DFT results

Ba4YNp3O12 (C2/m); r2SCAN; mean atomic volume 17 Å³ per atom
Cs2Ag2PbBr6 (C2/m); r²SCAN+rVV10; mean atomic volume 36 Å³ per atom
MnFeO(BO3) (Pnma); r²SCAN+U; mean atomic volume 10 Å³ per atom
Cs4Pa3US12 (Im-3m); r²SCAN+rVV10; mean atomic volume 29 Å³ per atom
Sc2In3PuTe6 (C2/m); r²SCAN+rVV10; mean atomic volume 32 Å³ per atom
Y4CTe2S (P2/m); r2SCAN; mean atomic volume 24 Å³ per atom
CrB3 (R-3m); r2SCAN; mean atomic volume 8 Å³ per atom
C13H13ClFNO6 (P2_1); r²SCAN+rVV10; mean atomic volume 10 Å³ per atom
CaAu4Al4 (P4_2/nmc); r2SCAN; mean atomic volume 19 Å³ per atom
La3MgAg4 (P4/mmm); r2SCAN; mean atomic volume 25 Å³ per atom
Ba4MnAs4 (P4_2/nmc); r²SCAN+rVV10; mean atomic volume 33 Å³ per atom
Cs2PoS2 (Cmc2_1); r²SCAN+rVV10; mean atomic volume 35 Å³ per atom
Sc3Zn3N (Fd-3m); r2SCAN; mean atomic volume 15 Å³ per atom
Rb2Pt3NpO12 (R-3m); r2SCAN; mean atomic volume 15 Å³ per atom
C3H2N6O2 (P212121); r²SCAN+rVV10; mean atomic volume 11 Å³ per atom; vs expt.: volume 11.27 Å³/atom (100 K, diffraction)
Cs2Sr2USe6 (C2/m); r²SCAN+rVV10; mean atomic volume 37 Å³ per atom